Calculated properties

crystal  space group  functional  heat of formation [eV/atom]  experiment
Y5As4Se  I4/m  r²SCAN  -1.91  -
C5 Sc1 W4  P63/mmc  r²SCAN  -0.27  -
Al2 B6 Zn1  P6/mmm  r2SCAN+rVV10  0.02  -
B3 Fe2 W1  Cmcm  r²SCAN  -0.27  -
Mn1 Ni8  I4/mmm  r²SCAN  -0.08  -
B6 La1 Nb2  Immm  r²SCAN  -0.60  -
BaSrGaTaO6  F-43m  PBE0  -2.86  -
B2 C2 Re1 W2  P63mc  r²SCAN  -0.23  -
La1 O4 Pt2  I41/a  r²SCAN  -1.78  -
Ba2Sr2Bi3SnO12  R-3  r2SCAN+rVV10  -2.15  -
Ca1 La1 Pt1  P4/mmm  r²SCAN  -0.88  -
Ho1 Nb3 O6  P6322  r²SCAN  -3.01  -
S3 Sc1 Th1  Cmcm  r2SCAN+rVV10  -2.27  -
rubidium metaphosphate  P21/c  r2SCAN+rVV10  -2.49  formation enthalpy = -1237 kJ/mol (298.15 K, National Bureau of Standards evaluation of decomposition pressures)
Br1 O1 P1  P212121  r2SCAN+rVV10  -1.07  -
Al1 B4 Ho1  Cmmm  r²SCAN  -0.56  -
thionyl fluoride  P212121  optB86b-vdW  -1.59  -
Co3 Ge4 Si3  Im-3m  r²SCAN  -0.01  -
HfTaO3N  P21  HSE06  -2.78  -
B2 In1 Mg2  R-3m  r²SCAN  -0.13  -
Rb2 Sn1 Te4  Pnma  r²SCAN  -0.73  -
Cu2 K2 S4 Th1  C2/m  r2SCAN+rVV10  -1.43  -
bismuth arsenate  I41/amd  r²SCAN  -1.41  BiAsO4 (phase not stated): formation enthalpy = -795.21 kJ/mol (298.15 K)
germanium arsenide  Pbam  HSE06  -0.06  -
α-cristobalite germanium dioxide  -  r²SCAN  -1.75  GeO2 (phase not stated): formation enthalpy = -138.7 kcal/mol, or -2.005 eV/atom (crystalline)
K2BaYSe3Br  P21/m  r²SCAN  -2.07  -
Po2 Te3  C2/m  r2SCAN+rVV10  0.02  -
Ge1 Li5 P3  Imm2  r²SCAN  -0.65  -
Ag1 Ir3 Rh2 Sb4 Se6 Te2  P3  r2SCAN+rVV10  -0.44  -
MgNb2Be2Ge2  Immm  PBEsol  -0.19  -
LiLu2O2(BO3)  Pbam  HSE06  -3.07  -
Ag1 Ge1 Sb1 Se3  P21/c  r²SCAN  -0.19  -